## RuNbO4 (Cmmm), -1.2% biaxial strain in the (001) plane
PBE results
longest distance from Ru to its first shell of neighbours: 2.032 Å
strain normal to the (001) plane: 1.629 %

## BaPbSn2O6 (P4/mmm)
r²SCAN results
remark: doubtful
hole mass (harmonic mean over directions): 1.488 m_e

## Ge$_{3}$As$_{4}$ (I$\bar{4}$3d), -0.8% (001) biaxial strain
PBEsol results
remark: without LO-TO splitting
highest zone-center phonon: 262 cm⁻¹

## tantalum pentoxide (Ta$_{2}$O$_{5}$) (Pmmn), uniaxial strain ε = -1.5% along [010]
HSE06@PBE results
calculated smallest direct gap: 4.771 eV
measured: unstrained Ta2O5 (Amm2): band gap = 4.0 eV (powder, diffuse reflectance)